DFT results

Task: estimate the hybrid DFT (HSE06) result for HfSnGeS6 in P312, #149.
Answer: computed band gap 1.4 eV

Q: What does hybrid DFT (HSE06) give for ferruccite (sodium tetrafluoroborate)?
A: The computed band gap is 10.6 eV.

Task: estimate the hybrid DFT (HSE06) result for Cs2CaF4 in I4/mmm, #139.
Answer: computed band gap 8.2 eV

Q: What does DD-r²SCANH with spin-orbit coupling give for rubidium aluminum molybdate (RbAlMo2O8) in C2/m, #12?
A: The computed band gap is 7.4 eV.

Q: What does DD-RSH-CAM with spin-orbit coupling give for Cs2KBiCl6 in P21/c?
A: The computed band gap is 5.7 eV.
Experiment gives Cs2KBiCl6 (Fm-3m) an optical gap of 3.35 eV (powder, diffuse reflectance).

Q: What does hybrid DFT (HSE06) give for Cd5O2(OH)6 in R-3m, #166?
A: The computed band gap is 2.1 eV.

Task: estimate the r²SCAN+rVV10 result for CaAl2Si2 in P-3m1, #164.
Answer: computed band gap 0.0 eV
As measured, it has a band gap of 0 eV (CaAl2Si2 type, a metal, no gap).

Task: estimate the DD-RSH-CAM with spin-orbit coupling result for indium(I) chloride (InCl) in Cmcm, #63.
Answer: computed band gap 1.6 eV